First-principles data

Experimentally, WP (Pnma) has a volume of 14.39 Å³/atom (diffraction).
Task: estimate the MACE-MPA-0 (machine-learned potential) result for tungsten monophosphide (#187).
Answer: V/N 14.4 Å³/atom

Experimentally, unstrained FeGa3 (P42/mnm) has a volume of 16.12 Å³/atom (diffraction).
Q: What does r2SCAN meta-GGA give for iron trigallide (#136) (+2% (001) biaxial strain)?
A: The V/N is 15.8 Å³/atom.

When BaO2 (I4/mmm) is measured, the volume is 16.33 Å³/atom (diffraction).
Q: What does GGA-PBE give for barium dioxide (#63)?
A: The V/N is 21.6 Å³/atom.

In experiments on unstrained SiO2 (P3121), the volume is 12.58 Å³/atom (diffraction).
Q: What does PET-OMat-S+D3(BJ) (machine-learned potential) give for alpha-quartz silicon(IV) oxide (#152) (-2% (0001) biaxial strain)?
A: The V/N is 12.2 Å³/atom.

Experimentally, Ca3SnO (Pm-3m) has a volume of 22.59 Å³/atom (diffraction).
Task: estimate the r2SCAN meta-GGA result for antiperovskite Ca₃SnO (#221).
Answer: V/N 22.4 Å³/atom

Q: What does PET-OMat-S+D3(BJ) (machine-learned potential) give for lithium aluminum iodide (#11)?
A: The V/N is 36.7 Å³/atom.

Task: estimate the MACE-MPA-0 (machine-learned potential) result for RuIrO4 (Cmmm) (-1.5% biaxial strain in the (100) plane).
Answer: V/N 10.8 Å³/atom

As measured, AgInO2 (R-3m) has a volume of 14.63 Å³/atom (diffraction).
Task: estimate the GGA-PBEsol result for 2H-AgInO2 (P63/mmc).
Answer: V/N 14.7 Å³/atom

Q: What does MACE-MPA-0 (machine-learned potential) give for magnesium palladium oxide (MgPdO₂) (#166)?
A: The V/N is 10.8 Å³/atom.

Q: What does PET-MAD-S 1.6 (machine-learned potential) give for KSc2AgS4 (P2/m)?
A: The V/N is 21.4 Å³/atom.

As measured, unstrained AlN (P63mc) has a volume of 10.43 Å³/atom (diffraction).
Task: estimate the CHGNet 0.3.0 (machine-learned potential) result for B1 aluminium nitride (-3% (110) biaxial strain).
Answer: V/N 8.0 Å³/atom

In experiments on unstrained Tl2Ba2CuO6 (Cmce), the volume is 15.87 Å³/atom (diffraction).
Q: What does GGA-PBEsol give for tetragonal TBCCO-2201 (-1% [001] uniaxial strain)?
A: The V/N is 15.6 Å³/atom.

Experiment gives unstrained MnFeAs (P-62m) a volume of 13.38 Å³/atom (diffraction).
Q: What does GGA-PBE give for MnFeAs (P-62m) (-1.5% biaxial strain in the (10-10) plane)?
A: The V/N is 12.9 Å³/atom.

Task: estimate the PET-OMAD-S (machine-learned potential) result for GePbCSn (#115).
Answer: V/N 22.9 Å³/atom

Q: What does GGA-PBE give for gold copper germanide (AuCuGe₂) (#164) (+1% (101̄0) biaxial strain)?
A: The V/N is 18.1 Å³/atom.

As measured, unstrained BaTiO3 (Pm-3m) has a volume of 12.89 Å³/atom (diffraction).
Q: What does PET-OMat-S (machine-learned potential) give for cubic barium metatitanate (#221) (+2.4% (001) biaxial strain)?
A: The V/N is 13.5 Å³/atom.